## AlGa₂N₃ in Cm
HSE06@PBE results
theoretical band gap: 3.71 eV
observed: AlGa2N3 (alloy, P63mc): band gap 4.09 eV (film, photoluminescence peak)